Simulation summary

α-Bi2O3 (P21/c) by LAK => longitudinal wave velocity v_l 3.11 km s⁻¹, transverse sound velocity 1.78 km s⁻¹, Debye temperature 221 K; vs experimental value: Debye temperature = 316 K (α)
pyrochlore ytterbium dititanate by GGA-PBEsol => volume per atom 11.3 Å³ per atom; vs experimental value: volume = 11.48 Å³/atom (293 K, diffraction)
lanthanum hexaboride (Pm-3m) by HSEsol => enthalpy of formation -0.60 eV/atom; vs experimental value: formation enthalpy = -400 kJ/mol (cubic hexaboride)
delafossite LaCuO2 (R-3m) by AM05 => calculated min. direct gap 2.47 eV